First-principles data

Formula	Space group	Case	Method	Result	observed
antiperovskite Ca$_3$PbO	-	-	LDA	mean atomic volume 21.2 Å^3/atom	volume = 22.77 Å³/atom (diffraction)
GePb8C	Imm2	-	GGA-PBE	N(E) within ~0.2 eV of E$_F$ 0.433 states/eV per atom	-
monoclinic Ti$_3$PtSi$_4$ (titanium platinum silicide)	Pm, #6	-	PET-OMat-S (machine-learned potential)	G$_H$ 53.52 GPa; VRH Young's modulus 142.3 GPa	-
orthorhombic Mg$_3$CdS$_3$Se	Amm2, #38	-	HSE	theoretical VBM–CBM gap 2.89 eV	-
GaAlP2	Cm	+1.6% biaxial strain in the (001) plane, other dimensions held	GGA-PBEsol	⟨d$_{NN}$⟩ 2.380 angstrom; shortest Ga–X distance (X in the first shell) 2.377 angstrom; distance from gallium to the furthest atom in its first coordination sphere 2.390 angstrom	-
rhombohedral SbInSe$_2$Te	R3m, #160	-	PET-OMAD-S+D3(BJ) (machine-learned potential)	K$_0$ 50 GPa	-
ZrPd5	F-43m	-	GGA-PBE	unit-cell parameter a 7.362 angstrom; mass per unit volume 10.38 g/cc; ⟨d$_{NN}$⟩ 2.749 angstrom	-
trigonal InHgB$_2$C$_2$	P$\bar{3}$m1, #164	-	rVV10	mass per unit volume 7.527 g/cc; ⟨d$_{NN}$⟩ 2.032 angstrom; unit-cell parameter a 2.829 angstrom; cell parameter along the c axis 11.49 angstrom; mean bond length between the In site and its 12 nearest neighbours 2.994 angstrom	-